First-principles data

When KCaYF6 (space group P-6, No. 174) is calculated with mBEEF, the volume is 13.6 Å3/atom.

When spinel MgGa2O4 (space group Fd-3m) is calculated with HSE, the maximum zone-centre phonon frequency ω_max of the modelled cell is 709.0 1/cm.

When Mg5ZnS2Se2Te2 (space group P1, No. 1) is calculated with rMS-RPBEl, the hole conductivity effective mass (directional harmonic mean) is 0.697 mₑ.

When Cd4ZnHgSe6 (space group Cm, No. 8) is calculated with PET-OMAD-S (machine-learned potential), the bulk modulus K is 52 GPa.

We ran PBEsol+DMFT on MoO2I2 (space group C2/c) (at 2 GPa) and found that its max. long-lived d moment (PM state) is 0.083 μ_B, its maximum instantaneous local moment of a d shell is 1.637 μ_B and its quasiparticle mass enhancement is 1.032.

We ran r²SCAN+rVV10 on niobium tetrafluoride (NbF4) (space group I4/mmm, No. 139) (-1% uniaxial strain along [100]) (remark: without LO-TO splitting) and found that its highest-frequency Γ mode without LO–TO splitting is 619 1/cm.

We ran DFT-LDA on Si3C (space group C2/m, No. 12) and found that its volume is 14.5 Å3/atom.

We ran BLYP on MgIn2GeO6 (space group R-3, No. 148) (remark: doubtful: it includes the strain energy of another functional's geometry) and found that its formation enthalpy is -1.68 eV/atom.

When Sc3Zn2Ga (space group P-3m1, No. 164) is calculated with DFT-LDA, the electronic density of states near the Fermi level (within about 0.2 eV) is 0.827 states/eV per atom.

When Zr3CuZn2 (space group P4/mmm, No. 123) is calculated with OFR2, the calculated energy band gap is 0.00 eV.

When Ba3SiO5 (space group I4/mcm) is calculated with MACE-MPA-0 (machine-learned potential), the volume is 17.5 Å3/atom. Measurements on Ba3SiO5 (I4/mcm) find a volume of 16.62 Å³/atom (diffraction).

We ran optB86b-vdW on η-manganese(II) nitride (-2.4% uniaxial strain along [001]) and found that its volume is 9.3 Å3/atom.

When CsC2O2 (space group C2/m) (+2.4% uniaxial strain along [010]) is calculated with GGA-PBEsol, the energy relative to the unstrained structure is 0.835 meV per atom and the axial stress under uniaxial loading (tensile positive) is 0.590 GPa.

We ran CHGNet 0.3.0 (machine-learned potential) on FeTaF6 (space group Fm-3m) (+2% uniaxial strain along [001], other dimensions held) (remark: without LO-TO splitting) and found that its highest-frequency Γ mode without LO–TO splitting is 482 1/cm.

When Ga2Al2P3Sb (space group R3m) (+4.5% shear strain between [0001] and [1-100]) is calculated with HSE, the average nearest-neighbor distance ⟨d_NN⟩ is 2.395 Å, the shortest Al–X distance (X in the first shell) is 2.368 Å and the longest Al bond length in the first coordination shell is 2.559 Å.

We ran PET-OMat-S (machine-learned potential) on GaAlS3 (space group Cc, No. 9) and found that its volume is 22.8 Å3/atom.